Calculated properties

formula  symmetry  system  method  remark  result  expt.
HfTi3O8  P2/c  Cr on Ti's site  the study of a defect (r²SCAN, against HSE06's band edges)  -  defect's formation energy in mid-gap, under the growth that favours it 0.34 eV; defect's formation energy in mid-gap on its cheapest site, under the growth that favours it 0.25 eV  -
TlIn5Se7  P21/m  -  r²SCAN+rVV10  -  bulk modulus 42 GPa  -
Pd5Pt5In2  No. 12  -  r2SCAN  -  bulk modulus 202 GPa  -
HSiAsO3  No. 62  -  HSE06  -  theoretical least direct gap 6.17 eV  -
Cd3BeTe4  P-43m  -  r²SCAN+rVV10  -  formation energy -0.48 eV per atom  -
Cu3TiO6  No. 12  -  r2SCAN  -  largest atomic moment 0.89 μB; magnetisation 0.00 T; lead of parallel spins over the best other order -3 meV per magnetic atom  -
Zn2InSbO6  R3  (01-15) surface  r2SCAN  -  surface energy 1.49 J/m²  -
Ba12Sr4Ti15GeO48  Cm  -  r²SCANh  -  formation energy -3.37 eV per atom  -
KBaPS4  No. 62  -  an estimate of Ce³⁺'s light (r²SCAN+U ΔSCF and a learned potential's force constants)  -  estimated Stokes shift of Ce³⁺ 0.42 eV; estimated width of each of Ce³⁺'s two emission bands at 300 K 253 meV  -
rock-salt scandium monoantimonide  No. 225  -  PBEsol  -  density 5.67 g/cm³; energy above competing phases -122 meV/atom; states at Fermi level 0.19 per eV per atom  -
BaLaCuSe3  No. 62  -  derived from HSE06, and from the study of doping limits (r²SCAN+rVV10, against HSE06's band edges)  -  span between the two doping limits 1.49 eV  -
Gd4Mg3Co2  No. 10  -  r2SCAN  -  surface energy of the lowest termination of the easiest face 0.77 J/m²  -
Rb3GdBr6  No. 5  -  r²SCAN+rVV10  the magnetic order is undecided  largest atomic moment 6.97 μB; magnetisation 0.19 T; lead of parallel spins over the best other order 0.0 meV per magnetic atom  -
PbGe7O16  Immm  -  r2SCAN  -  volume 9.9 Å³ per atom  -
CuSbF6 (cuprous hexafluoroantimonate)  No. 225  -  r2SCAN  -  magnetic moment 0.00 μB per atom  -
FeAsSe  No. 14  -  HSE06  -  theoretical band gap 1.14 eV  band gap = 0.6 eV (arsenopyrite type, ceramic, thermal gap, from resistivity at 600-900 K, resistivity vs temperature)
Ag2GeTeS2  No. 44  -  r2SCAN  -  bulk modulus 52 GPa  -
Nb3GeC  No. 63  -  r2SCAN  -  bulk modulus 220 GPa  -
Zr5Sn2C3  No. 166  (0001)-oriented surface, slab: large  RPBE  -  adsorption energy of H by RPBE -1.206 eV  -
monoclinic disilver carbonate  -  -  r2SCAN  -  density 6.10 g/cm³; energy above competing phases -57 meV/atom; cohesive energy 4.50 eV/atom  density = 6.08 g/cm³ (298 K)
InMoO4  No. 65  -  r2SCAN  the magnetic order is undecided  largest atomic moment 0.53 μB; magnetisation 0.16 T; lead of parallel spins over the best other order 1 meV per magnetic atom  -
SnGe7Te8  R3m  As on Te's site  the study of a defect (r²SCAN+rVV10, against HSE06's band edges)  -  defect's formation energy in mid-gap, under the growth that favours it 0.06 eV  -
GaCr(BO3)2  No. 148  -  r2SCAN  -  bulk modulus 215 GPa  -
CeIr3B2  No. 191  (11-21)-oriented surface  r2SCAN  -  surface energy 1.90 J/m²  -
RuIr3  No. 139  -  r2SCAN  -  formation energy -0.04 eV per atom  -
6H-BaTcO3  P63/mmc  neutral O vacancy  r2SCAN  -  change of the net moment by a vacancy 0.00 μB  -
Cu2BeSnTe4  I-4  -  r²SCAN+rVV10  -  electrons' distance to the next band at their edge 2.08 eV; holes' least distance to the next band, among the states near their edge 0.00 eV; hole mass in the lightest direction 0.41 mₑ; hole mass in the heaviest direction 0.43 mₑ; distance from the holes' edge to the other spin's 0.00 eV; holes' distance to the next band at their edge 0.00 eV  -
La8TaV7O32  P1  (011) surface  r2SCAN  -  surface energy 0.59 J/m²  -
Co17Ge7O32  P-43m  -  HSE06  -  theoretical band gap 1.71 eV  -
TiMo2AlC2  No. 194  neutral V_C, C-rich growth conditions  r2SCAN  -  formation energy 1.18 eV  -
Sr12Al14O33 (S12A7)  No. 82  -  HSE06  -  theoretical band gap 2.84 eV  -
CsCdAuS2  No. 67  -  HSE06  -  theoretical least direct gap 3.32 eV  -